Simulation summary

| Compound | Symmetry | Case | Functional | Remark | Result | experimental value |
|---|---|---|---|---|---|---|
| cubic Ru₆CoAl | Pm3̄, No. 200 | - | PBEsol+DMFT | - | maximum long-time d-shell magnetic moment in the paramagnetic phase 0.734 μ_B; largest instantaneous d-shell magnetic moment 1.628 μ_B; quasiparticle mass enhancement 1.498 | - |
| monoclinic Cd₂SnHg₃Te₆ | Cm, No. 8 | - | PBEsol | - | average volume per atom 27.7 Å³/atom | - |
| LaAu4In3 | P4/mmm | - | PBEsol | - | calculated bandgap 0.00 eV | - |
| cubic ScCo₂ | Fd3̄m, No. 227 | - | PBEsol | - | ρ 6.956 g cm⁻³; mean NN distance 2.533 Å; lattice parameter a 6.775 Å; mean Co-site bond distance (CN = 6) 2.395 Å | a = 6.89 Å (diffraction) |
| monoclinic gold monosulfide | C2/m, No. 12 | - | HSE06+D3(BJ) | - | calculated bandgap 1.00 eV | - |
| monoclinic La₂Ir₅PtCd | Cm, No. 8 | at a pressure of 20 GPa | BEEF-vdW | - | density of electronic states g(E) within roughly 0.2 eV on either side of the Fermi level 0.894 states/eV per atom | - |
| rhombohedral Na₃Ag₃As₂ | R3̄m, No. 166 | - | HSE06 | - | calculated lowest direct bandgap 1.140 eV; median optical excitation energy 3.158 eV | - |
| MgCuSTe | P4/mmm | at 4.5 GPa | PBEsol | doubtful | reflectivity R(λ = 589 nm) 14.45 % | - |
| tetragonal Ta₂Ag₃ | I4/mmm, No. 139 | - | LDA | - | density of electronic states g(E) within roughly 0.2 eV on either side of the Fermi level 0.801 states/eV per atom | - |
| rhombohedral InAl₄P₄Sb | R3m, No. 160 | - | PET-OMAD-S (machine-learned potential) | - | incompressibility 71 GPa | - |
| CeRu2As2 | I4/mmm | -1% biaxial strain in the (001) plane | LDA | - | net magnetization 0.07 μB/atom | unstrained CeRu2As2 (I4/mmm): saturation moment per atom 0.234 μB (powder, in a saturating field, along c, 2 K, high-field magnetisation along the easy axis) |
| tetragonal Al₂LaSi₂ | P4/mmm, No. 123 | - | PBEsol | doubtful | density of electronic states g(E) within roughly 0.2 eV on either side of the Fermi level 0.455 states/eV per atom | - |
| trigonal Hf₃VS₄Se₄ | P3̄m1, No. 164 | - | r2SCAN+D3(BJ) | - | calculated bandgap 0.00 eV | - |
| monoclinic C₇H₄F₂Se | P2₁/m, No. 11 | at a pressure of 0.5 GPa | rVV10 | - | CBM effective mass 1.28 mₑ | - |
| orthorhombic Ni₃Ag₃Ga₂ | Pmmm, No. 47 | - | PBEsol | - | Debye characteristic temperature from elastic data 324.4 K | - |
| cubic LuGaO₃ | Pm3̄m, No. 221 | - | r2SCAN | - | calculated bandgap 3.55 eV | - |
| WGa12 | Im-3 | on the lattice of WAl12 | r2SCAN | - | density of electronic states g(E) within roughly 0.4 eV on either side of the Fermi level 0.286 states/eV per atom | - |
| Ga | R-3m | -2.25% biaxial strain in the (0001) plane, other dimensions held | PBEsol | - | calculated bandgap 0.00 eV | unstrained Ga (Cmce): band gap 0 eV (a metal, no gap) |
| cubic HfPd₄Zn | F4̄3m, No. 216 | - | PBEsol | - | lowest q = 0 optical phonon frequency ν_opt (minus sign if imaginary) -85.39 1/cm | - |
| rhombohedral Cs₆BiSbS₆ | R3m, No. 160 | - | r2SCAN | - | ρ 4.053 g cm⁻³; mean NN distance 2.894 Å; lattice parameter a 11.44 Å; lattice constant c 14.32 Å; S-site bond distance averaged over the first neighbor shell 2.479 Å | - |
| orthorhombic Nb₂WVS₈ | Cmmm, No. 65 | - | r2SCAN | - | calculated bandgap 0.00 eV | - |
| C7H9NO2S | P1 | - | HSE06+D3 | doubtful | CBM effective mass 2.53 mₑ | - |
| hexagonal TaWIr₆ | P6̄m2, No. 187 | +2% biaxial strain parallel to (0001) | r2SCAN | - | lattice parameter a 5.651 Å; lattice constant c 4.373 Å; ρ 20.84 g cm⁻³; mean NN distance 2.724 Å; distance from tantalum to the closest atom in its first coordination shell 2.748 Å; maximum first-shell Ta–neighbour separation r_max 2.826 Å | - |
| hexagonal MoRuSi | P6̄m2, No. 187 | lattice parameters set to MoRuGe values | r2SCAN | - | density of electronic states g(E) within roughly 0.2 eV on either side of the Fermi level 0.365 states/eV per atom; mean Fermi velocity ⟨vF⟩ 5.329 10⁵ m/s; Hill shear modulus 78.81 GPa; aggregate Young's modulus Y (VRH) 211.1 GPa; elastic tensor component C11 359.6 GPa; elastic tensor component C12 249.9 GPa | - |
| BaCrPO6 | P312 | on the lattice of BaMoPO6 | vdW-DF-cx | - | net magnetization 0.11 μB/atom | - |
| orthorhombic SrCa₃Co₂Ag₂N₂ | Fmmm, No. 69 | - | PBEsol | - | lowest q = 0 optical phonon frequency ν_opt (minus sign if imaginary) 26.12 1/cm | - |
| monoclinic Fe₂Co₅Ni₅ | C2/m, No. 12 | +1% biaxial strain parallel to (010) | PBEsol | - | average volume per atom 10.6 Å³/atom | - |
| α-Ta2C | P-3m1 | -1.5% biaxial strain in the (11-20) plane | r2SCAN | - | lattice parameter a 3.087 Å; lattice constant c 4.872 Å; ρ 15.25 g cm⁻³; mean NN distance 2.162 Å; distance from tantalum to the closest atom in its first coordination shell 2.162 Å; maximum first-shell Ta–neighbour separation r_max 2.190 Å | unstrained Ta2C (CdI2 type (C6), P-3m1): a = 3.1, c = 4.94 Å; unstrained Ta2C (P-3m1): density 15 g/cm³ |
| C16H4Cl4N4 | P-1 | at 1.5 GPa | r2SCAN+D3(BJ) | - | calculated bandgap 1.66 eV | - |
| rhombohedral Pd₂NiSn₄ | R3̄m, No. 166 | +4.5% [11̄00] uniaxial strain | HSE06 | - | density of electronic states g(E) within roughly 0.2 eV on either side of the Fermi level 0.293 states/eV per atom; strain energy 7.819 meV/atom; σ_uniaxial (tensile > 0) 2.813 GPa | - |
| wurtzite-kesterite Ag₂ZnSiS₄ | - | at a pressure of 1.5 GPa | PBEsol+D3 | - | hole effective mass mh* harmonically averaged over directions 0.869 mₑ | - |
| tetragonal HfTiZr₂Ta₄Ge₄ | P4mm, No. 99 | - | OFR2 | - | density of electronic states g(E) within roughly 0.4 eV on either side of the Fermi level 0.528 states/eV per atom | - |